First-principles data

formula; space group; theory; remark; net moment [μB per atom]; lab value
FeNbTe2; P3m1; r2SCAN meta-GGA; -; 0.0; -
MnGeS₃; P2₁, #4; r2SCAN+rVV10; -; 0.0; -
Ga₃Ni₆VTa₂; Immm, #71; r2SCAN meta-GGA; -; 0.0; -
Ru₁₆VTi₇Ge₈; Fm-3m, #225; r2SCAN meta-GGA; -; 0.0; -
NbHfTh₂Sb₂; Immm, #71; r2SCAN meta-GGA; -; 0.0; -
CuTiO₅Se; P2₁/c, #14; r2SCAN+rVV10; -; 0.0; -
GeV₂Se₅; P-1, #2; r2SCAN+rVV10; -; 0.4; -
terbium diantimonide; P4/nmm, #129; r2SCAN+rVV10; 4f moments left out; 0.0; -
Sb₂TeS₂; R3m, #160; vdW-DF3-opt2; -; 0.0; -
AlRhSr; P4/nmm, #129; r2SCAN meta-GGA; the magnetic order is undecided; 0.0; -
Co₈Re₃TaB₄; Pm, #6; r2SCAN meta-GGA; -; 0.0; -
HgGe₂Bi₂; P-3m1, #164; r2SCAN+rVV10; -; 0.0; -
strontium monotelluride; I-43m, #217; r2SCAN+rVV10; -; 0.0; -
AlCu₅La₁₂Si₃S₂₈; P3, #143; rev-vdW-DF2; -; 0.0; -
D03 Fe3Co; Fm-3m; r2SCAN meta-GGA; -; 2.4; Fe0.75Co0.25 (alloy, Im-3m): saturation moment per atom 2.45 μB (magnetization)
TcNbO₄; I4₁md, #109; r2SCAN meta-GGA; -; 0.0; -
GaHfN2; P63mc; r2SCAN meta-GGA; -; 0.0; -
MnHfB₄; Cmmm, #65; r2SCAN meta-GGA; -; 0.0; -
VMg₂O₃; Ibam, #72; r2SCAN+U; -; 0.0; -
V₃LaSb₄; Cm, #8; r2SCAN meta-GGA; -; 0.0; -
Ba2NiAlN3; P-1; r2SCAN meta-GGA; -; 0.0; -
Zn3MoN4; I-42m; r2SCAN meta-GGA; -; 0.0; -
SiS₃; P-1, #2; r2SCAN+rVV10; -; 0.0; -
CuNa₂O₂; Immm, #71; r2SCAN+U; -; 0.0; -
MgCuO₂; C2, #5; r2SCAN meta-GGA; -; 0.0; -
V₂NbLaSe₅; P4/nbm, #125; r2SCAN+rVV10; -; 0.0; -
Be₃HgO₄; P1, #1; r2SCAN+rVV10; -; 0.0; -
YB3O6; C2/c; r2SCAN+rVV10; -; 0.0; -
WInN₃; I-42d, #122; r2SCAN meta-GGA; -; 0.0; -
MoSiO₅; I4mm, #107; r2SCAN+rVV10; -; 0.0; -
boron(III) fluoride; P2₁/c, #14; r2SCAN+rVV10; -; 0.0; -
TiGeO₃; R-3, #148; r2SCAN+rVV10; -; 0.0; -